Calculated properties

* cubic perovskite potassium tantalum oxide: DD-RSH-CAM theoretical bandgap energy 4.45 eV [experimental value: band gap 3.57 eV (cubic perovskite, electroreflectance)]
* SnTaNbO6 (tin tantalum niobium oxide) (space group Cm): revTPSS theoretical bandgap energy 2.17 eV
* NaIn3P2Te2 (space group P-4m2): r²SCAN+D3(BJ) theoretical bandgap energy 0.73 eV
* CsKAgSb (space group P21/m), -2.4% biaxial strain in the (001) plane: HSE06 hybrid DFT theoretical bandgap energy 1.55 eV
* LuScB4 (lutetium scandium boride) (space group Pmmm): r2SCAN meta-GGA theoretical bandgap energy 0.00 eV
* Ge7Si (space group Cm): HSE06 hybrid DFT theoretical bandgap energy 0.86 eV
* ZnSb2Te (space group R3m): HSE06+D3(BJ) theoretical bandgap energy 0.33 eV
* CaMnRhP2 (calcium manganese rhodium phosphide) (space group I-4m2), uniaxial [100] strain of +1%: HSE06 hybrid DFT theoretical bandgap energy 0.00 eV
* Ta-Rh compound TaRh (space group P2_1/m): optB88-vdW theoretical bandgap energy 0.00 eV [experimental value: TaRh (phase not stated): band gap 0 eV (a metal, no gap)]
* VF5 (vanadium(V) fluoride) (space group Cc), pressure: 1 GPa: DD-r²SCANH theoretical bandgap energy 8.15 eV
* Ba2ZnTeO6 (space group Fm-3m): HISS theoretical bandgap energy 3.63 eV [experimental value: Ba2ZnTeO6 (12-layer polytype, R-3m): band gap 3.52 eV (powder, UV-visible absorption)]
* Mg-Ga-Sn compound Mg2GaSn (space group I4/mmm), at the lattice parameters of Mg2AlSn: HISS+SOC theoretical bandgap energy 0.00 eV